Computed values

Crystal & Space group & Case & Theory & Calculated E$_{g}$^dir [eV] & experiment \\
\hline
zinc-blende AlAs & F-43m & +1% biaxial strain in the (111) plane & PBEsol+D4 & 1.832 & unstrained AlAs (zinc blende, F-43m): smallest direct gap = 2.9 eV (photoresponse of surface barrier contact) \\
KNaZnS2 & C2/c & - & optPBE-vdW & 2.336 & - \\
ordered In$_{0.4}$Al$_{0.6}$As$_{0.6}$P$_{0.4}$ & No. 44 & at 2 gigapascals & r²SCANh & 2.099 & - \\
CuAu-ordered CuInS2 & P-4m2 & - & r²SCAN+D3(BJ) & 0.319 & CuInS2 (I-42d): band gap = 1.5 eV (optical absorption and thermoreflectance) \\
C$_{6}$N$_{6}$O$_{3}$ & No. 176 & - & DD-r²SCANH & 5.180 & - \\
AuNa$_{3}$O & No. 221 & (001) plane strained biaxially by +2% & DFT (LDA) & 0.977 & - \\
KInCl3 & R3 & +1% biaxial strain in the (0001) plane, other dimensions held & evGW0@r²SCAN & 5.075 & - \\
CdF$_{6}$Pb & No. 148 & - & N12 & 2.718 & - \\
AlSiTe$_{3}$ & No. 12 & (001) plane strained biaxially by +1.5% & DFT-HSE06 & 1.802 & - \\
C$_{2}$K$_{2}$Pd & No. 164 & - & DFT-HSE06 & 2.318 & smallest direct gap = 2.55 eV (powder, diffuse reflectance) \\
orthorhombic CsPbBr3 & Pnma & -0.8% uniaxial strain along [001] & vdW-DF3-opt2 & 2.835 & - \\
Ba$_{4}$PoTe$_{3}$ & No. 221 & - & rMS-RPBEl & 1.951 & - \\